NbRuCoPt in Pmmm, +1.5% (001) biaxial strain by PBEsol → density of states within about 0.2 eV of the Fermi energy 0.795 states/eV per atom, average Fermi velocity 3.552 10⁵ m/s, strain energy Es 8.740 meV/atom, average in-plane stress (tensile positive) 6.765 GPa
CsRbAg₆Te₄ in C2/m by TPSSh → computed energy band gap 2.6 eV
WTl₂OF₅ in I4mm by r²SCAN (remark: doubtful: the average over energy may be far from the value at the Fermi level itself, and can even change the other way) → density of states within about 0.2 eV of the Fermi energy 0.613 states/eV per atom
Ba5SrLa2Sn8 in I4/mmm by WC → computed energy band gap 0.0 eV
CrFeIr₂ in Pmmm by r²SCAN (remark: doubtful: it relaxed to a cell whose proportions differ from the given one's by over 8%) → density of states within about 0.2 eV of the Fermi energy 0.821 states/eV per atom, average Fermi velocity 3.721 10⁵ m/s, spin polarization near EF -0.72 %, Hill shear modulus 110.6 GPa, Hill-averaged Young's modulus 286.6 GPa, max. atomic spin moment ms 3.262 μ_B
MnCoPtAl in F4̄3m, +1% (110) biaxial strain by vdW-DF2 → magnetic moment 1.2 μB per atom
HfTaSnTe₆ in P3m1, uniaxial strain ∥ [11̄00]: +3% by r2SCAN+D3(BJ) → atomic volume 31 Å^3/atom
WSi in P213 by rMGGAC → density of states within about 0.2 eV of the Fermi energy 0.529 states/eV per atom
Au4CuBi4 in I-42m, at 2 GPa by HSE06 → atomic volume 24 Å^3/atom
Fe₂Al₃ in I4/mmm by MACE-MPA-0 (machine-learned potential) → atomic volume 12 Å^3/atom
Cr₈Al in I4/mmm, uniaxial ε_[001] = +1%, ε⊥ = 0 by r²SCAN → density of states within about 0.2 eV of the Fermi energy 0.712 states/eV per atom, uniaxial stress σ (positive in tension) 4.788 GPa
RuNi5 in Amm2 by MACE-MPA-0 (machine-learned potential) (remark: without LO-TO splitting) → ω_max(Γ) 258 cm⁻¹
TiW₂CrN₂ in P4mm by MACE-MPA-0 (machine-learned potential) → wavenumber of the lowest-lying optical phonon at the Brillouin zone centre (negative if imaginary) 75.76 cm⁻¹
Mg₂Cd₅O₇ in Imm2 by PBEsol (remark: doubtful: the gap is so narrow that the bands may be inverted) → electron effective mass m* 0.10 m_e
marcasite FeS2 in Pnnm, -1.2% uniaxial strain along [010] by HSE06 → computed energy band gap 2.2 eV
CoAl2Sn2 in C2/m by PBEsol → enthalpy of formation -0.1 eV/atom
AgAu5P in P4/mmm, on the lattice of MgAu5P by LDA → computed energy band gap 0.0 eV
Mg3ZnPb2S4Se2 in P1, -0.75% biaxial strain in the (001) plane by PBEsol → directionally averaged hole effective mass (harmonic mean) 1.029 m_e, strain energy Es 0.413 meV/atom, average in-plane stress (tensile positive) -0.311 GPa
Sc₂O₃ (scandium sesquioxide) in Pbcn by rigid-ion Morse (force field) → energy per atom referenced to the Pbca structure 22.71 meV/atom
wurtzite cadmium monosulfide, uniaxial strain ∥ [11̄00]: -0.5% by mBEEF → computed energy band gap 1.9 eV; vs measured: unstrained CdS (P63mc): band gap = 2.42 eV
Sr₂HgPBi in P2₁/m by PBEsol → wavenumber of the lowest-lying optical phonon at the Brillouin zone centre (negative if imaginary) 28.53 cm⁻¹
Cd₄Zn₂S₃Te₃ in P3m1 by Stillinger-Weber (force field) → atomic volume 27 Å^3/atom
AgIn₃P₂Se₂ in P4̄m2 by SG4 → enthalpy of formation -0.2 eV/atom
SrTa₄O₁₁ in P6₃22, under 8 GPa pressure by r²SCAN → atomic volume 13 Å^3/atom; vs measured: SrTa4O11 (P6322) at ambient pressure: volume = 13.05 Å³/atom (295 K, diffraction)